DFT results

HfTi2C3 (space group P-3m1, No. 164), under 10 GPa pressure by PET-MAD-S 1.6 (machine-learned potential) => volume 12.5 A^3/atom
SnS2 (space group Fd-3m, No. 227) by PBEsol => volume 23.1 A^3/atom
Al3NPAs (space group Imm2, No. 44), under 7.5 GPa pressure by LDA => volume 15.7 A^3/atom
TaPt2Ni (space group I4/mmm) by rev-vdW-DF2 => volume 14.6 A^3/atom
ScAlN2 (space group Pmm2) by r2SCAN => volume 9.9 A^3/atom
nitratine (NaNO3) by HSE06 => volume 12.7 A^3/atom; vs experiment: volume = 12.28 Å³/atom (diffraction)
BaPdZnIn (space group R3m, No. 160) by PET-OMAD-S (machine-learned potential) => volume 25.9 A^3/atom
NaBi2TaO6 (space group R3) by AM05 => volume 14.5 A^3/atom
InGa2B2P5 (space group R3m, No. 160) by HSE12s => volume 17.6 A^3/atom
Ca2N2H (space group C2/c, No. 15) by BEEF-vdW => volume 15.3 A^3/atom
LuOF (space group P21/c) by r2SCAN => volume 13.3 A^3/atom
La3AlS (space group Pm-3m, No. 221) by PBEsol => volume 31.7 A^3/atom